Simulation summary

zirconium tantalum nitride ZrTaN (P4/nmm) by r2SCAN meta-GGA => ρ(300 K) 21.0 μΩ cm
niobium palladium arsenide Nb5Pd4As4 (I4/m) by GGA-PBEsol => ρ(300 K) 88.0 μΩ cm
Sc2Ni2Sn intermetallic (P4/mbm) by r2SCAN meta-GGA => ρ(300 K) 27.0 μΩ cm
manganese iron silicide Mn3Fe8Si5 (Pm-3m) by GGA-PBEsol => ρ(300 K) 190.0 μΩ cm
antifluorite dirhodium phosphide by r2SCAN meta-GGA => ρ(300 K) 3.9 μΩ cm
tetragonal Nb3Si by GGA-PBEsol => ρ(300 K) 110.0 μΩ cm
LaPtGa6 intermetallic (P4/mmm) by r2SCAN meta-GGA => ρ(300 K) 22.0 μΩ cm
PdPt2Sn4 intermetallic (R-3m) by PBEsol with spin–orbit coupling => ρ(300 K) 13.0 μΩ cm
CaRhSn2 (Cmcm) by PBEsol with spin–orbit coupling => ρ(300 K) 20.0 μΩ cm
La6As2P3Se (C2/m) by r2SCAN meta-GGA => ρ(300 K) 28.0 μΩ cm
Hf4BiAsP2 (P-6m2) by PBEsol with spin–orbit coupling => ρ(300 K) 43.0 μΩ cm
W3Mo intermetallic (P4/mmm) by PBEsol with spin–orbit coupling => ρ(300 K) 6.0 μΩ cm
yttrium aluminum germanide YAl2Ge2 (P-3m1) by r2SCAN meta-GGA => ρ(300 K) 18.0 μΩ cm
platinum thallium silicide Pt5TlSi (P4/mmm) by PBEsol with spin–orbit coupling => ρ(300 K) 27.0 μΩ cm
holmium nickel arsenide Ho2NiAs2 (P63/mmc) by r2SCAN meta-GGA => ρ(300 K) 67.0 μΩ cm
TmAu3Al7 intermetallic (R-3c) by r2SCAN meta-GGA => ρ(300 K) 18.0 μΩ cm
YGa2 intermetallic (P6/mmm) by r2SCAN meta-GGA => ρ(300 K) 28.0 μΩ cm [lab value: YGa2 (P6/mmm): resistivity = 48 μΩ cm (film, 295 K, four-probe)]
YPd5Al2 intermetallic (I4/mmm) by r2SCAN meta-GGA => ρ(300 K) 9.3 μΩ cm
lanthanum ruthenium silicide LaRu2Si2 (I4/mmm) by r2SCAN meta-GGA => ρ(300 K) 17.0 μΩ cm
Sc2InN (P63/mmc) by r2SCAN meta-GGA => ρ(300 K) 22.0 μΩ cm
samarium ruthenium boride SmRu2B2 (Fddd) by r2SCAN meta-GGA => ρ(300 K) 54.0 μΩ cm
calcium iridium silicide CaIrSi3 (I4mm) by PBEsol with spin–orbit coupling => ρ(300 K) 32.0 μΩ cm
gadolinium cobalt boride GdCo2B2 (I4/mmm) by GGA-PBEsol => ρ(300 K) 13.0 μΩ cm
NbW6Mo intermetallic (P4/mmm) by PBEsol with spin–orbit coupling => ρ(300 K) 6.5 μΩ cm